ordered Al2Te0.5Se0.5P (Fmm2, no. 42), 1.5 GPa by LDA → mean density of states in a window of roughly ±0.2 eV centred on E_F 0.303 states/eV per atom
Hf2SnO6 (Immm) by r2SCAN (remark: doubtful) → directionally averaged hole effective mass (harmonic mean) 1.219 m₀
NaSi2N3 (Cmc21, no. 36) by PET-OMAD-S (machine-learned potential) → average volume per atom 11 Å^3/atom; vs expt.: volume 10.59 Å³/atom (293 K, diffraction)
periclase (MgO), 20 GPa by PBEsol → mean clamped-ion dielectric constant 3.054, static refractive index n(0) averaged over directions 1.748, optical birefringence (extraordinary minus ordinary) 0.000; vs expt.: MgO (periclase, Fm-3m) at ambient pressure: refractive index 1.74 (visible light); MgO (rocksalt, Fm-3m) at ambient pressure: electronic permittivity 2.95 (single crystal, 295 K, infrared reflectance)
perovskite KZnF3 by HSE06@PBE → theoretical lowest direct band-gap energy E_dir 7.906 eV
LaC6 (Pm-3m) by r2SCAN+rVV10 → average volume per atom 10 Å^3/atom
cubic ZrO2 (Fm-3m, no. 225) by GW (G0W0 from PBE) → theoretical band gap 4.8 eV; vs expt.: band gap 5.8 eV (cubic fluorite, indirect)
ordered K0.5Na0.5Cl (P-3m1, no. 164) by LDA → theoretical lowest direct band-gap energy E_dir 4.953 eV
KSbSe2 (P2/c, no. 13), (100) biaxial strain, ε = -4.5% by PET-MAD-S 1.6 (machine-learned potential) → min. optical phonon freq. at Γ (imag. as negative) 23.21 cm⁻¹
ScB5P6 (Amm2, no. 38) by optB88-vdW → average volume per atom 17 Å^3/atom
ordered In0.25Ga0.25Al0.5P (P-42m, no. 111), -1.2% uniaxial deformation along [001] by PBE → ⟨ε_⊥⟩ 0.390 %
ordered Ba0.5Ca0.5TiO3 (I-42m, no. 121), +3.6% biaxial strain parallel to (100), zero out-of-plane strain by PBEsol → direction-averaged in-plane stress σ_ip (positive for tension) 13.28 GPa
CuPt-ordered In0.5Ga0.5As (R3m, no. 160) by PBEsol → transverse wave speed c_T in a polycrystalline solid 2.430 km/s, Debye temperature (elastic) 273.9 K
PbCdSe2 (lead cadmium selenide) (R-3m, no. 166) by TPSS (remark: doubtful: it includes the strain energy of another functional's geometry) → ΔE_f -0.6 eV/atom
BaCdBiF (barium cadmium bismuth fluoride) (P4/nmm, no. 129), +2% strain along the [001] axis, no transverse cell relaxation by PBE → ⟨d_NN⟩ 2.888 Å, shortest Cd–neighbor distance in the first coordination shell 3.044 Å, longest Cd–X distance (X = first-shell neighbor) 3.330 Å
Na2SrSiS4 (I-42m, no. 121) by r2SCAN → average volume per atom 23 Å^3/atom